| Crystal | Space group | System | experiment | Method | Remark | Result |
|---|---|---|---|---|---|---|
| Cu2Au | Immm | - | - | DFT-PBEsol | - | density of states N(E) averaged over approximately EF ± 0.2 eV 0.276 states/eV per atom; Fermi-surface average of vF 9.919 10⁵ m/s; direction-averaged Drude plasma frequency 7.818 eV; (ρλ)_avg over directions 8.787 10⁻¹⁶ Ω m² |
| ZnInPS | R3m | - | - | PET-OMAD-S (machine-learned potential) | - | G_Hill 30.93 GPa; modulus of elasticity (Hill average) 80.33 GPa; elastic modulus C11 114.7 GPa; elastic modulus C12 45.01 GPa; elastic modulus C13 37.53 GPa; elastic modulus C33 129.1 GPa |
| La4Mg3Ga | R-3m | +3% uniaxial strain along [1-100] | - | HSEsol | - | density of states N(E) averaged over approximately EF ± 0.2 eV 0.882 states/eV per atom; elastic strain energy 4.928 meV per atom; uniaxial stress (tension positive) 1.743 GPa |
| FePtCu2 | P4mm | on the lattice of FeNiCu2 | - | TM | - | calculated bandgap 0.00 eV |
| β1-Cu3Al | Fm-3m | +1.5% uniaxial strain along [111] | - | AM05 | - | calculated bandgap 0.00 eV |
| MgCd2BeS4 | Pm | - | - | DFT-r2SCAN | - | static relative permittivity 8.6 |
| ReTiB2 | Amm2 | - | - | DFT-HSE06 | - | bulk modulus K 320 GPa |
| Al3P2As | Imm2 | +1.6% biaxial strain in the (001) plane | - | WC | - | calculated bandgap 1.24 eV |
| Sr2MnO2Cl2 | I4/mmm | +0.8% uniaxial strain along [001] | - | DFT (LDA) | - | density of states N(E) averaged over approximately EF ± 0.2 eV 0.339 states/eV per atom; spin polarization P close to the Fermi level -73.47 %; largest atomic spin magnetic moment 3.814 Bohr magnetons |
| WZnAl2 | I-4m2 | - | - | r2SCAN+rVV10 | - | V/N 14.4 Å^3/atom |
| Sr3Ca3SnS8 | R-3m | +1.5% uniaxial strain along [11-20] | - | DFT-r2SCAN | - | mean lateral strain ε_lat -0.374 % |
| Sn3STe5 | P3m1 | - | - | DFT-HSE06 | doubtful: it includes the strain energy of another functional's geometry | formation energy per atom -0.03 eV atom⁻¹ |
| CdZnSc4O8 | F-43m | - | - | PET-OMAD-S (machine-learned potential) | - | longitudinal acoustic velocity (polycrystalline average) 7.058 km/s; vt (polycrystal) 3.597 km/s; Debye temperature (elastic) 519.5 K |
| merenskyite (palladium ditelluride) | - | -1.5% uniaxial strain along [0001] | unstrained PdTe2 (P-3m1): volume 23.90 Å³/atom (113 K, diffraction) | DFT-PBEsol | - | V/N 23.7 Å^3/atom |
| La3Se2SF3 | R32 | - | - | DFT-PBEsol | - | Debye temperature (elastic) 325.4 K |
| Ti8Fe2ZnCd | I4/mmm | - | - | vdW-DF-cx | - | calculated bandgap 0.00 eV |